DFT results

With DFT-r2SCAN, we obtain for a (010)-oriented surface of monoclinic FeCo6Ga3 (P21/m, No. 11) (film thickness 8.0 Å) a work function of 4.72 eV. Calculations on tetragonal Mg2Au2Ag (P4/mbm, No. 127) with SevenNet-0 (machine-learned potential) yield an elastic constant C44 of 24.48 GPa, a Poisson's ratio (Hill average) of 0.391, a longitudinal speed of sound in a polycrystal of 3.140 km/s, a transverse speed of sound in a polycrystal of 1.328 km/s and an elastic Debye temperature of 167.1 K. Calculations on cubic Fe2CoGe (F-43m, No. 216) with TM yield a density of states within about 0.4 eV of the Fermi level of 0.543 states/eV per atom, a spin polarisation near the Fermi level of 15.36 % and a largest spin moment on one atom of 2.647 μB. Calculations on a neutral Mg vacancy in Mg2Sc3Hf (P4/mmm) (24-atom cell) with DFT-HSE06 yield a density of states within about 0.4 eV of the Fermi level of 0.803 states/eV per atom. With PBEsol+DMFT, we obtain for Hf3MoC3N (Amm2) a largest lasting moment of a d shell in the paramagnet of 0.150 μB, a largest instantaneous moment of a d shell of 1.744 μB and a mass enhancement of the quasiparticles of 1.087. Calculations on monoclinic SnSi7GeC (Cm, No. 8) with r2SCAN+SOC yield a density of states within about 0.4 eV of the Fermi level of 0.083 states/eV per atom. Calculations on a Zn_Cd center in monoclinic Cu2CdSiS2Se2 (C2, No. 5) (site fraction 1/4) with DFT-HSE06 yield a calculated widest gap near the Fermi level of 1.944 eV and a calculated gap between filled and empty levels of 1.944 eV. With r2SCAN+D3(BJ), we obtain for a sheet of 2H-TaS2 (P63/mmc) (4 layers) (remark: doubtful: the average over energy may be far from the value at the Fermi level itself, and can even change the other way) a density of states within about 0.2 eV of the Fermi level of 0.757 states/eV per atom. With optB88-vdW, we obtain for the (10-10) surface of Sc2ZrN3 (P-3m1) (11.0 Å film) (remark: doubtful: it includes the strain energy of another functional's geometry) a surface energy of 3.08 J/m². Calculations on a (101)-oriented surface of tetragonal PdFeOTe (P4/nmm, No. 129) (film thickness 3.5 Å) with DFT-r2SCAN (remark: doubtful: the cells may differ in a second way, such as a distortion that only some of them made, so their differences needn't come from the stated change) yield a magnetic moment of 0.93 μB per atom. Calculations on a (11-20)-oriented surface of hexagonal Ti4SiC2S (P-6m2, No. 187) (film thickness 4.6 Å) with DFT-PBEsol yield a calculated band gap of 0.00 eV. Calculations on BaSnZnSb2 (Cmc21) with DFT-PBEsol yield a volume of 30.1 Å³ per atom. With DFT (LDA), we obtain for the (001) surface of Sc2SiSe (Cmcm) (3.7 Å film) (remark: doubtful: it includes the strain energy of another functional's geometry) a surface energy of 1.46 J/m². Calculations on a neutral V_N center (site 5 of 6) in monoclinic HfTa3N6 (P21/m, No. 11) (40-atom host supercell, chemical potentials taken from the elemental phases) with DFT-PBEsol yield a formation energy of 2.67 eV. Calculations on L12 PtNi3 with PBEsol+DMFT yield a largest lasting moment of a d shell in the paramagnet of 0.324 μB and a largest instantaneous moment of a d shell of 1.056 μB. With DFT-PBEsol, we obtain for a Sb_Se center in stannite Cu2CdGeSe4 (I-42m, No. 121) (site fraction 1/16) a substitution energy of 1.27 eV. With DFT-PBEsol, we obtain for the (10-10) surface of Mg3Y3PtSi2 (P-62m) (18.6 Å film) a work function of 3.00 eV. With DFT-HSE06, we obtain for CsCoF3 (P63/mmc) a volume of 18.8 Å³ per atom. As measured, CsCoF3 (R-3m) has a volume of 16.69 Å³/atom (diffraction). Calculations on a (001)-oriented surface of monoclinic Hf2CoNi6 (C2/m, No. 12) (film thickness 17.8 Å) with DFT-r2SCAN yield a magnetic moment of 0.27 μB per atom. Calculations on tetragonal CuAlSe2 (P42/m, No. 84) with DFT (LDA) (remark: doubtful: it includes the strain energy of another functional's geometry) yield a formation energy of -0.45 eV per atom. With DFT-r2SCAN, we obtain for monoclinic In4Al4N2As5P (Cm, No. 8) a density of states within about 0.4 eV of the Fermi level of 0.133 states/eV per atom and an energy of mixing from In2Al2NAs3 and In2Al2NP3 in the Amm2 structure of 3.538 meV/atom. Calculations on a Mo_Nb center in tetragonal Hf4NbC4 (I4/m, No. 87) (site fraction 1/4) with DFT (LDA) yield a density of states within about 0.4 eV of the Fermi level of 0.407 states/eV per atom. Calculations on a neutral V_O center (site 5 of 8) in trigonal CdZn7O8 (P3m1, No. 156) (simulation box of 64 atoms) with DFT-HSE06 yield a calculated widest gap near the Fermi level of 1.653 eV and a calculated gap between filled and empty levels of 1.653 eV. Calculations on a neutral Sn_Cu center (site 3 of 3) in orthorhombic NiAu4Cu3Sn4 (Pmmm, No. 47) (24-atom host supercell, chemical potentials taken from the elemental phases) with SG4 (remark: doubtful: it includes the strain energy of another functional's geometry) yield a formation energy of 0.70 eV. With r2SCAN+SOC, we obtain for orthorhombic ZrIr2Si (Cmcm, No. 63) a density of states within about 0.2 eV of the Fermi level of 0.567 states/eV per atom. With mBEEF, we obtain for L10 PdCd a density of states within about 0.2 eV of the Fermi level of 0.241 states/eV per atom and a mean Fermi velocity of 11.32 10⁵ m/s. Calculations on a (11-20)-oriented surface of hexagonal Ce2In (P63/mmc, No. 194) (film thickness 10.7 Å) with DFT-PBEsol yield a work function of 3.65 eV. With DFT-PBEsol, we obtain for a Cu_Ni center in tetragonal Pt5NiP (P4/mmm, No. 123) (site fraction 1/4) (remark: doubtful: the cells may be in different spin or electronic states, so their differences needn't come from the stated change) a net spin moment of the cell of 3.361 μB. With PBEsol+DMFT, we obtain for a Ti_Ge center in tetragonal Zr3GeO8 (I-42m, No. 121) (site fraction 1/4) a largest lasting moment of a d shell in the paramagnet of 0.000 μB and a largest instantaneous moment of a d shell of 1.186 μB. Calculations on monoclinic HfSc5Ru8In2 (P2/m, No. 10) with DFT-r2SCAN yield a formation energy of -0.52 eV per atom. Calculations on a (100)-oriented surface of tetragonal YCu2Ga2 (P4/nmm, No. 129) (film thickness 4.0 Å) with PET-OMat-S (machine-learned potential) yield a surface energy of 1.18 J/m². Calculations on orthorhombic Fe4Co3PtNi2 (Amm2, No. 38) with MACE-MPA-0 (machine-learned potential) (remark: without LO-TO splitting) yield a highest zone-center phonon of 238 cm⁻¹.